Calculated properties

Within PET-OMat-S (machine-learned potential), Th2Sn3Bi3 (R-3m) (1 + 1 superlattice) is found to have a B_0 of 61 GPa.
In the lab, FeCoNi (alloy, Fm-3m) shows a bulk modulus of 177 GPa (from single-crystal sound velocities). FeCoNi (Pmc21) (2 + 2 superlattice) was studied in EAM (force field), where its B_0 equals 153 GPa.
Within PET-OMAD-S (machine-learned potential), HfTiNb2C2N2 (P3m1) (1 + 1 superlattice) is found to have a B_0 of 262 GPa.
Within SevenNet-0 (machine-learned potential), the Fe-Cu-Pt-Ni compound Fe₂CuPtNi₄ (P2/m, monoclinic) (1/1 superlattice) is found to have a B_0 of 204 GPa.
Within PET-OMat-S (machine-learned potential), Zr₂Hf₂CN₃ (Cm, monoclinic) (4/4 superlattice) is found to have a B_0 of 237 GPa.
Within PET-MAD-S 1.6 (machine-learned potential), HfTiC2 (P4/mmm) is found to have a B_0 of 222 GPa.
Sn₂Pb₂S₂TeSe (Pm, monoclinic) (1/1 superlattice) was studied in PET-MAD-S 1.6 (machine-learned potential), where its B_0 equals 22 GPa.
Within PET-OMAD-S (machine-learned potential), Zr₂Ti₂SiGe (C2/m, monoclinic) (2/2 superlattice) is found to have a B_0 of 119 GPa.
NbTaS₂F₄ (P4/mmm, tetragonal) (1/1 superlattice) was studied in PET-MAD-S 1.6 (machine-learned potential), where its B_0 equals 108 GPa.
the Ir-Ni-Cu compound Ir₄NiCu₃ (P2, monoclinic) was studied in MACE-MPA-0 (machine-learned potential), where its B_0 equals 241 GPa.
Ga₂InAlN₂As₂ (Pm, monoclinic) (1/1 superlattice) was studied in MACE-MPA-0 (machine-learned potential), where its B_0 equals 76 GPa.
HgZnCd₂S₂Se₂ (R3m, rhombohedral) (1/1 superlattice) was studied in Stillinger-Weber (force field), where its B_0 equals 63 GPa.